crystal & space group & system & method & remark & result & experiment \\
\hline
Ti$_3$Ru$_5$RhAl$_3$ & #99 & +1.5% [100] uniaxial strain & PET-OMat-S (machine-learned potential) & - & average volume per atom 14.2 Å^3/atom & - \\
51R-SiC & - & - & EDIP (force field) & - & average volume per atom 10.4 Å^3/atom & volume 10.34 Å³/atom (51-layer polytype, diffraction) \\
HfSiC$_2$ & #186 & - & PBE & - & calculated band-gap energy 1.06 eV & - \\
BaFCl & P4/nmm & - & PBE+D3 & - & average volume per atom 23.1 Å^3/atom & volume 23.56 Å³/atom (diffraction) \\
Ba$_2$TaZrO$_6$ & #123 & pressure: 5 GPa & r2SCAN & - & average volume per atom 13.9 Å^3/atom & - \\
Nb$_2$C & #164 & -1.5% [11$\bar{2}$0] uniaxial strain & PBE & - & electronic DOS in a window of about ±0.2 eV centered on the Fermi energy 0.447 states/eV per atom; E$_{strain}$ 2.802 meV per atom; longitudinal stress in uniaxial tension (+) or compression (−) -4.329 GPa & - \\
RuNbO$_4$ & #65 & - & SCAN & doubtful: it includes the strain energy of another functional's geometry & E$_f$ -2.00 eV/atom & - \\
Ruddlesden-Popper Sr2ZrO4 & I4/mmm & - & r2SCAN & - & frequency of the lowest Γ-point optical mode (negative values denote imaginary frequencies) 33.28 1/cm & - \\
PbSi$_3$C$_2$Ge$_2$ & #8 & (001) biaxial strain, ε$_∥$ = +1%, ε$_⊥$ = 0 & RPBE & - & electronic DOS in a window of about ±0.2 eV centered on the Fermi energy 0.255 states/eV per atom & - \\
VNbSe$_4$ & #65 & biaxially strained by +2% in the (001) plane & MS2 & - & electronic DOS in a window of about ±0.2 eV centered on the Fermi energy 0.552 states/eV per atom; spin polarisation of the electronic states near the Fermi level 35.49 %; maximum atom-resolved spin moment 1.460 μB & - \\
CrHfN$_2$ & #123 & - & LDA (VWN) & - & net magnetic moment μ 0.70 μB/atom & - \\
YAl3O6 & R3 & on the lattice of InAl3O6 & PBE & - & calculated band-gap energy 5.11 eV & - \\
LiCuO & I4/mmm & - & PBEsol+D3(BJ) & - & calculated direct band gap 1.779 eV & - \\
LiCrPBr & #156 & biaxially strained by +1.5% in the (0001) plane & PBEsol & - & perpendicular strain ε$_⊥$ along the (0001) normal -1.009 % & - \\
NiTe & #194 & cell parameters taken from TiTe & PBE & - & maximum atom-resolved spin moment 0.000 μB & - \\
FeOCl & #13 & -1% [100] uniaxial strain & rev-vdW-DF2 & - & average volume per atom 15.9 Å^3/atom & unstrained FeOCl (Pmmn): volume 16.47 Å³/atom (diffraction) \\
ZB InP & - & - & HSE06 & - & calculated band-gap energy 1.22 eV & band gap 1.42 eV (Varshni fit to 0 K) \\
MoIr$_2$B$_4$ & #71 & - & PBE & - & electronic DOS in a window of about ±0.2 eV centered on the Fermi energy 0.257 states/eV per atom & - \\
AuBiAsBr & R3m & -1.6% uniaxial strain along [1-100] & PBE+D3(BJ) & - & average volume per atom 27.0 Å^3/atom & - \\
YSc$_2$InN$_4$ & #119 & - & LDA & doubtful: it includes the strain energy of another functional's geometry & E$_f$ -1.68 eV/atom & - \\
PdCoSi2 & P21/m & - & PBE & - & calculated density 6.888 g/cm3; average distance from each atom to its closest neighbor 2.328 Å; unit-cell parameter a 5.413 Å; cell parameter along the b axis 3.292 Å; unit-cell edge length c 5.996 Å; β (conventional cell) 90.94 ° & - \\
ordered Cd$_{0.5}$Zn$_{0.5}$WO$_4$ & #3 & - & HSE06@PBE & - & calculated band-gap energy 4.71 eV & - \\
Ti$_5$Ga$_4$ & #193 & +3% uniaxial deformation along [0001], cell otherwise fixed & PBEsol & - & calculated band-gap energy 0.00 eV & - \\
TlCdI$_3$ & #63 & - & r2SCAN & - & calculated density 6.179 g/cm3; average distance from each atom to its closest neighbor 3.098 Å; unit-cell parameter a 4.395 Å; cell parameter along the b axis 14.89 Å; unit-cell edge length c 11.46 Å; average nearest-neighbor distance at the 6-coordinate Cd site 3.017 Å & - \\
rock-salt RbCl & Fm-3m & - & HSE06@PBE & - & calculated direct band gap 6.118 eV & band gap 8.2 eV (rocksalt, 80 K, direct, Γ15(3/2)-Γ1 interband threshold, optical absorption) \\
BiAsSe$_4$ & #8 & - & PBE & - & average nearest-neighbor distance at the 6-coordinate As site 2.862 Å & - \\
SnPbSi6 & R3m & - & optB88-vdW & - & average volume per atom 24.3 Å^3/atom & - \\
LiAu$_3$ & #139 & biaxially strained by +1.5% in the (001) plane & PET-MAD-S 1.6 (machine-learned potential) & - & average volume per atom 16.8 Å^3/atom & unstrained LiAu3 (Pm-3m): volume 15.68 Å³/atom (diffraction) \\
Sr2H3I & P-3m1 & +2% uniaxial strain along [1-100], other dimensions held & PBE & without LO-TO splitting & highest phonon wavenumber at q = 0 (without LO–TO splitting) 904 1/cm & - \\
ordered Sc$_{0.6}$In$_{0.2}$Al$_{0.2}$N & #160 & biaxially strained by +2% in the (0001) plane & r2SCAN & - & average volume per atom 11.4 Å^3/atom & - \\
CsO$_3$Cl & #31 & biaxially strained by +1.5% in the (100) plane & HSE06@PBE & - & calculated direct band gap 7.008 eV & - \\
Ga$_3$N$_2$P & #156 & - & r2SCAN & - & electronic DOS in a window of about ±0.2 eV centered on the Fermi energy 0.056 states/eV per atom & - \\